BiSb3SeTe5 (R3m) by PET-MAD-S 1.6+D3(BJ) (machine-learned potential) -> softest optical mode frequency at q = 0 (negative if unstable) 17.48 cm^-1
antifluorite magnesium germanide by PET-OMAD-S (machine-learned potential) -> Voigt–Reuss–Hill shear modulus 35.30 GPa, E_Hill 85.25 GPa, elastic tensor component C11 95.55 GPa, elastic tensor component C12 25.04 GPa, elastic tensor component C44 35.34 GPa, Poisson's ratio νH in the Hill approximation 0.207 [experiment: shear modulus = 46.8 GPa (Voigt average from measured stiffnesses), C11 = 117.9 GPa (sound velocities), C12 = 23 GPa, C44 = 47 GPa (single crystal, 298 K, adiabatic)]
Bi3Sb3Se4S2 (P3m1), at 3 GPa by rev-vdW-DF2 -> DOS near EF (about ±0.4 eV) 0.173 states/eV per atom
SnZnO2 (P4mm), under an applied pressure of 1.5 GPa by LDA -> calculated lowest direct band-gap energy E_dir 1.472 eV
ScTaO4 (scandium tantalate) (C2/c) by MACE-MPA-0+D3(BJ) (machine-learned potential) -> formation energy from the elements -3.36 eV per atom
InGa2P3 (P3m1), -3.6% biaxial strain in the (11-20) plane, other dimensions held by GW (G0W0@LDA) -> calculated E_gap 1.62 eV
Co3Pd3Ni2 (Pmm2) by EAM (force field) -> compression modulus 168 GPa
LiAuO (I4/mmm) by MACE-MPA-0+D3(BJ) (machine-learned potential) -> formation energy from the elements -1.08 eV per atom
Ga5P4As (I-4m2) by GGA-PBE -> electron effective mass m* 0.08 m₀
Ga2TeSe (P6_3mc) by PET-MAD-S 1.6+D3(BJ) (machine-learned potential) -> elastic tensor component C44 9.10 GPa, Poisson's ratio νH in the Hill approximation 0.243
Li4AgBr5 (I4/mmm), under an applied pressure of 0.5 GPa by PET-MAD-S 1.6 (machine-learned potential) -> average volume per atom 21.3 Å^3/atom
marcasite-type osmium diphosphide, +1.6% uniaxial deformation along [010], cell otherwise fixed by GW (G0W0@PBE) -> calculated lowest direct band-gap energy E_dir 1.087 eV
Cs2ClBr (P4/mmm), (001)-plane biaxial strain: +3.6% by PET-OMAD-S (machine-learned potential) -> softest optical mode frequency at q = 0 (negative if unstable) 27.39 cm^-1
TaReSe4 (P-6m2), at 1.5 GPa by GGA-PBEsol -> DOS near EF (about ±0.2 eV) 0.771 states/eV per atom
Fe7Co (Immm), (001) biaxial strain, ε∥ = +1%, ε⊥ = 0 by GGA-PBEsol -> magnetic moment 2.24 μB/atom
SnSi3C4 (P3m1), +3% biaxial strain in the (0001) plane by LAK -> average volume per atom 12.5 Å^3/atom
ZnGa2S2Se2 (Cmm2) by HSEsol -> calculated lowest direct band-gap energy E_dir 2.431 eV
Li16Ta2N8O (R-3), (0001)-plane biaxial strain: -0.75% by MACE-MPA-0 (machine-learned potential) -> average volume per atom 9.8 Å^3/atom
Hf2ZrGeO8 (Pmm2) by GGA-PBEsol -> calculated lowest direct band-gap energy E_dir 1.138 eV
SnGeSi10 (Cm), -2% biaxial strain in the (100) plane by r²SCAN (remark: doubtful) -> electron effective mass m* 0.31 m₀
W3Mo4 (R3m) by EAM (force field) -> average volume per atom 15.8 Å^3/atom
AgCuSe (copper silver selenide) (Cmcm), under +3.6% shear between [001] and [100] by GGA-PBEsol -> strain-induced change in total energy 1.071 meV per atom, shear stress 0.510 GPa
ScGaO3 (R3c) by MACE-MPA-0 (machine-learned potential) -> compression modulus 169 GPa
CoZrH3 (Cmcm) by rev-vdW-DF2 (remark: doubtful) -> largest atomic spin magnetic moment 0.373 Bohr magnetons